* ordered Hf1.5Zr0.5Rh (#123): hybrid DFT (HSE06) calculated band gap 0.0 eV
* intermetallic MoRu2Ni2 (110) (#107), 7.4 Å thick film: DFT (PBEsol) electronic density of states near the Fermi level (within about 0.2 eV) 1.465 states/eV per atom
* CsPSSe2 (110) (#71), 17.0 Å thick film: DFT (r2SCAN) IP 5.1 eV
* Rb4ZnP2 (R-3m): DFT (PBEsol) density 2.997 g/cc, average nearest-neighbor distance 2.894 angstrom, length of lattice vector a 5.821 angstrom, length of lattice vector c 26.57 angstrom, mean interatomic distance between rubidium and its 9 nearest neighbouring atoms 3.714 angstrom
* RuCoNiAl3 (P4mm): AM05 electronic density of states near the Fermi level (within about 0.4 eV) 0.456 states/eV per atom
* alpha-SrTa2O6, Ag on the Sr site, 1/4 substitution: DFT (PBEsol) (remark: doubtful: the moment doesn't fit the electron count, so bands are partly filled on this k-mesh) calculated largest gap near E_F 2.431 eV, calculated energy separation between the highest filled and lowest empty states 0.000 eV; vs experiment: undoped SrTa2O6 (Pnma): band gap 4.4 eV (powder, diffuse-reflection absorption spectroscopy)
* TiRhAl5 (P4/mmm): r²SCAN+SOC electronic density of states near the Fermi level (within about 0.4 eV) 0.359 states/eV per atom
* delafossite CuAlO2 (#166), In on the Cu site, 1/7 substitution: DFT (r2SCAN) substitution energy E_sub 0.9 eV
* intermetallic ZrAgZnSn (#47), Ge on the Sn site, 1/8 substitution: r²SCAN+rVV10 electronic density of states near the Fermi level (within about 0.4 eV) 0.329 states/eV per atom
* delta-Al3Ni2 (P-3m1), Ge substituting for Ni, 1 in 12: AM05 (remark: doubtful: it includes the strain energy of another functional's geometry) substitution energy E_sub 1.8 eV
* barium hafnium oxide (Ba2Hf3O8) (#12): hybrid DFT (HSE06) calculated band gap 5.8 eV
* yttrium scandium aluminum nitride (YSc3Al2N6) (#10), neutral Sc-site vacancy (site 2 of 2), periodic cell with 24 atoms: HISS calculated largest gap near E_F 1.225 eV, calculated energy separation between the highest filled and lowest empty states 0.000 eV, maximum site-projected spin moment 0.479 μB
* intermetallic Ag3Sn4 (001) (#12), 5.5 Å thick film: HSE12s calculated band gap 0.0 eV
* calcium gold antimonide (Ca2Au6Sb), film, in (10-10) orientation,, ~11 Å thick, indexed on the ordered crystal's axes, outermost Au replaced by Ag: DFT (r2SCAN) WF 3.6 eV
* intermetallic Au6Ag5Sn, film, in (010) orientation,, thickness ≈ 9 Å, indexed as {11-20} in the underlying hexagonal cell, Li substituted for the outermost Ag: DFT (r2SCAN) WF 3.7 eV
* intermetallic Ag3Cu2NiSn2 (#115), Co on the Ni site, 1/4 substitution: DFT (r2SCAN) electronic density of states near the Fermi level (within about 0.4 eV) 0.387 states/eV per atom